Computed values

With HSE06, we obtain for Cs2MgSiS4 (Fddd) a volume of 33 Å³ per atom. With r2SCAN, we obtain for Hf2Si3 (Pmma) a density of 8.28 g cm⁻³, a cohesive energy Ec of 5.82 eV/atom and an electronic density of states at the Fermi level N(EF) of 0.483 per eV per atom. In the lab, Cu2Se (berzelianite, cubic, Fm-3m) shows a density of 6.71 g/cm³ (specific gravity of mineral). In the lab, Cu2Se (phase not stated) shows a cohesive energy of 3.34 eV per atom (heats of formation). With r2SCAN, we obtain for Cu2Se (P4212) a density of 6.00 g cm⁻³, an E_compound − E_competing phases of 39 meV per atom and a cohesive energy Ec of 3.56 eV/atom. In experiments on K2O2 (Cmce), the density is 2.4 g/cm³. Calculations on K2O2 (Cmce) with r2SCAN yield a density of 2.44 g cm⁻³ and a cohesive energy Ec of 3.03 eV/atom. Calculations on a neutral vacant Se site (Va_Se) in RaSr2Ge2Si2Se (I4cm) (at the Se-rich extreme) with r2SCAN+rVV10 yield a defect formation energy of 4.5 eV. With r2SCAN, we obtain for ordered Ge0.5Si0.5B3 (Imma) a volume of 10 Å³ per atom. Calculations on ordered Mg0.75Hg0.25Se (P-43m) with r2SCAN+rVV10 yield a density of 4.58 g cm⁻³, an E_compound − E_competing phases of 31 meV per atom and a cohesive energy Ec of 3.26 eV/atom. As measured, SnNb2O6 (C2/c) has a band gap of 2.4 eV. Calculations on tin niobate (R3) with r2SCAN yield a calculated bandgap energy of 2.9 eV. With r2SCAN, we obtain for the (3-1-21) surface of La2IrTa3O12 (P-31m) (remark: may be polar) a γ_surf of 1.2 J m⁻². Calculations on Li2TaAl (P4mm) with r2SCAN yield a volume of 17 Å³ per atom. Calculations on the (1-11) surface of LiCu5Mg3Zn4Al4Se16 (P1) with r2SCAN yield a γ_surf of 0.5 J m⁻². With r2SCAN, we obtain for a (0 1 0) slab of La4Pt9Ga24 (C2/m) a γ_surf of 1.1 J m⁻².